Calculated properties

ZrSnS$_4$, freestanding sheet / GGA-PBEsol / CBM depth below vacuum: 6.29 eV
CoCdSb2S2 in Pm, -3% biaxial strain in the (001) plane / r²SCAN / DOS within ~0.2 eV of E$_F$: 0.189 states/eV per atom
Sn$_3$ZnO$_4$ in C2/m / rev-vdW-DF2 / average volume per atom: 18.1 Å^3/atom
NaTl-type LiCd in Fd-3m / PET-MAD-S 1.6 (machine-learned potential) / polycrystalline shear modulus in the Voigt-Reuss-Hill approximation: 15.88 GPa / Hill-averaged Young's modulus: 42.24 GPa / C11: 47.36 GPa / C12: 38.56 GPa / C44: 34.59 GPa / ν$_H$: 0.330
MnPdPt2Ni4 in Pmm2 / GGA-PBE / magnetization M: 0.87 μB per atom
Ca2OsH6 in Fm-3m, +1% biaxial strain in the (110) plane / GGA-PBEsol / minimum optical phonon frequency ω$_{min}$ at the Γ point (imaginary modes negative): 165.5 cm^-1
Hg4S3Se in P3m1 / SCAN / formation energy: -0.17 eV per atom
SrZnO$_2$ in P3m1, under 0.5 GPa / HSE06@PBE / calculated bandgap energy: 2.72 eV [expt.: SrZnO2 (Pnma): band gap = 3.95 eV (nanostructure, optical absorption edge)]
ordered Mg$_{0.25}$Hg$_{0.25}$Zn$_{0.5}$S in P3m1, P3m1 atomic arrangement with 30% mixed pairs / SevenNet-l3i5 (machine-learned potential) / average volume per atom: 22.6 Å^3/atom
Zr$_3$Si$_3$N$_8$ in C2, under 12 GPa / r²SCAN / average volume per atom: 11.2 Å^3/atom
ordered In$_{0.25}$Al$_{0.75}$As in Cm / HSE / calculated minimum vertical band gap: 2.083 eV
CdMnTe$_2$ in P-3m1 / DFT-LDA / magnetization M: 1.07 μB per atom
tetragonal SrZrO3 in I4/mcm, -3% uniaxial strain along [110] / r²SCAN / electron effective mass: 0.72 mₑ
fct FePt / MACE-MPA-0 (machine-learned potential) (remark: without LO-TO splitting) / highest optical phonon frequency at Γ: 198 cm^-1
Ge$_2$V$_2$Te$_5$ in P-3m1 / rev-vdW-DF2 / density: 6.340 g cm⁻³ / nearest-neighbor distance averaged over all atoms: 2.822 Å / a: 4.035 Å / cell parameter along the c axis: 16.44 Å / mean V-site bond distance (CN = 6): 2.796 Å
HfSi$_5$N$_8$ in I-4 / PET-MAD-S 1.6 (machine-learned potential) / average volume per atom: 10.5 Å^3/atom
ReMoS$_2$Se$_2$, freestanding sheet / GGA-PBEsol / nearest-neighbor distance averaged over all atoms: 2.418 Å / distance between the outermost atomic planes: 3.268 Å / a: 3.138 Å / b lattice parameter: 5.625 Å / mean Re-site bond distance (CN = 6): 2.466 Å
Zr$_3$SiO$_8$ in P-43m, ε_[110] = +3.6%, uniaxial / GGA-PBEsol / E(ε) − E(0): 9.477 meV per atom / σ (uniaxial, tension positive): 8.067 GPa
Mo$_2$Co in Fm-3m / EAM (force field) / minimum optical phonon frequency ω$_{min}$ at the Γ point (imaginary modes negative): 193.6 cm^-1
γ-TiAl / GGA-PBE / Debye temperature from elastic constants: 555.3 K
TiIr3Si3Ge in Pm / SevenNet-0 (machine-learned potential) (remark: doubtful: it relaxed to a cell whose proportions differ from the given one's by over 8%; without LO-TO splitting) / highest optical phonon frequency at Γ: 388 cm^-1
ordered Sr$_{0.5}$Ca$_{0.5}$O in R-3m / DFT-LDA (remark: without LO-TO splitting) / highest optical phonon frequency at Γ: 462 cm^-1
Al$_5$C$_3$N in P6$_3$mc / PBEsol+D3(BJ) / electron effective mass: 0.34 mₑ
W$_3$VS$_5$Se$_3$ in P3m1, (0001) plane strained biaxially by +1% / rev-vdW-DF2 / DOS within ~0.4 eV of E$_F$: 0.197 states/eV per atom / spin polarization near the Fermi level: -14.67 % / maximum spin magnetic moment on a single atom: 0.726 Bohr magnetons / E(ε) − E(0): 2.787 meV per atom / half-trace of the in-plane stress tensor (compression negative): 2.418 GPa
Pb2TeS in R-3m / DFT-LDA / average volume per atom: 28.8 Å^3/atom
GeMnO3 in R-3, on the lattice of GeTiO3 / DFT-LDA / magnetization M: 0.60 μB per atom
CSi3 in P-4m2 / r²SCAN / minimum optical phonon frequency ω$_{min}$ at the Γ point (imaginary modes negative): 204.7 cm^-1
La6CoHg22 in Fm-3m / GGA-PBE / maximum spin magnetic moment on a single atom: 1.680 Bohr magnetons
gamma-Ca$_2$SiO$_4$, (010) plane strained biaxially by +1.2% / GGA-PBEsol / largest Si–ligand distance in the first coordination shell: 1.669 Å / lattice strain perpendicular to the (010) planes: -1.030 %
Fe$_2$Pt$_3$Ni$_3$ in P4mm, ε_[001] = -2%, uniaxial / EAM (force field) / E(ε) − E(0): 0.549 meV per atom / σ (uniaxial, tension positive): -0.652 GPa
Fe$_5$Ni in Cmmm, (001) biaxial strain, ε$_∥$ = +1.5%, ε$_⊥$ = 0 / GGA-PBE / DOS within ~0.2 eV of E$_F$: 0.802 states/eV per atom / spin polarization near the Fermi level: -58.22 % / maximum spin magnetic moment on a single atom: 2.690 Bohr magnetons / E(ε) − E(0): 6.172 meV per atom / half-trace of the in-plane stress tensor (compression negative): 5.841 GPa
Hg$_2$Zn$_5$S$_6$Te in R3m / GGA-PBEsol / formation energy: -0.53 eV per atom